Compound, Symmetry, Case, experiment, Method, Remark, Volume [Å³ per atom]
titanium orthosilicate, No. 65, uniaxial [100] strain of -1.5%, -, MACE-MPA-0+D3(BJ) (machine-learned potential), -, 9.0
Fe2BSb, P21, -, -, MACE-MPA-0 (machine-learned potential), -, 13.9
YbMn2SbBi, P3m1, -0.8% uniaxial strain along [0001], -, DFT-PBEsol, -, 24.5
alpha-MnTe, P63/mmc, -3% biaxial strain in the (0001) plane, unstrained MnTe (P63/mmc): volume = 25.20 Å³/atom (diffraction), DFT-PBE, doubtful, 23.0
ordered Nb0.5Ta0.5TiC2, No. 47, at a pressure of 16 GPa, -, DFT-PBE, -, 10.5
ordered Sc0.25Ga0.25Al0.5N, No. 156, -, -, DFT-PBEsol, -, 11.6
Nb3AsP2, No. 5, -1.6% equibiaxial strain in (001), -, PET-OMAD-S (machine-learned potential), -, 15.7
Ga3SbAs2, No. 119, -, -, r2SCAN+D3(BJ), -, 24.4
TiTaNbCo9, No. 99, -1.5% equibiaxial strain in (110), -, DFT-PBEsol, -, 11.1
AgIn, No. 123, -, -, DFT-PBEsol, -, 19.8
ordered SnS0.2Te0.8, No. 139, +1% equibiaxial strain in (001), -, DFT-PBE, -, 32.1
W3TaS7Se, No. 156, -, -, PBE+D3(BJ), -, 18.0
Li5PO, No. 216, -, -, MACE-MPA-0 (machine-learned potential), -, 15.2
LaRh3, No. 166, uniaxial [11-20] strain of -2%, unstrained LaRh3 (R-3m): volume = 18.06 Å³/atom (diffraction), DFT-PBEsol, -, 17.5
CPb3, No. 6, uniaxial [100] strain of -3.6%, -, r2SCAN+rVV10, -, 28.2
elpasolite cesium sodium scandium chloride, -, -, -, DFT-PBEsol, -, 28.2
Tl2Sn2H5Br, P4/mmm, at 1 GPa, -, DFT-PBE, -, 20.4
ordered TiSi0.75Ge0.25, No. 47, +2% equibiaxial strain in (010), -, PET-OMat-S (machine-learned potential), -, 15.1
Sr2Zn5Cd5, P-6m2, -, -, PET-OMat-S (machine-learned potential), -, 22.7
RuNb2N3, No. 139, -, -, DFT-PBE, -, 10.7
ordered Zr0.25Ti0.75Si2, No. 25, -, -, PET-OMAD-S (machine-learned potential), -, 14.5
cesium magnesium chloride, No. 166, -, -, DFT-PBEsol, -, 26.8
Na2TiWO6, No. 146, -, -, PET-OMAD-S (machine-learned potential), -, 11.3
ordered W0.5Mo0.5SbI, No. 187, -, -, rev-vdW-DF2, -, 24.0
ordered Zr0.5Ti0.5O2, No. 12, uniaxial [010] strain of +0.8%, -, MACE-MPA-0+D3(BJ) (machine-learned potential), -, 13.7
CdMn2Te3, No. 156, uniaxial [0001] strain of -1%, -, MACE-MPA-0 (machine-learned potential), -, 26.0
GaAlNSb, No. 160, -, -, DFT-PBE, -, 19.6
Ti2SiN, No. 166, +0.75% equibiaxial strain in (11-20), -, PET-OMat-S (machine-learned potential), -, 12.7
TiNbAlC, No. 164, +1.5% equibiaxial strain in (0001), -, PET-MAD-S 1.6 (machine-learned potential), -, 14.5
silica, No. 5, -1% equibiaxial strain in (001), unstrained SiO2 (P3221): volume = 12.56 Å³/atom (diffraction), non-SCC DFTB (tight binding), -, 16.0
lead titanate, No. 221, at a pressure of 20 GPa, "PbTiO3 (P4mm) at ambient pressure: volume = 12.68 Å³/atom (298 K, diffraction)", PET-OMat-S (machine-learned potential), -, 11.4
NbMoN2, P-3m1, -, -, PET-OMAD-S (machine-learned potential), doubtful: the cell's symmetry or starting geometry may have kept it from a lower structure, 10.2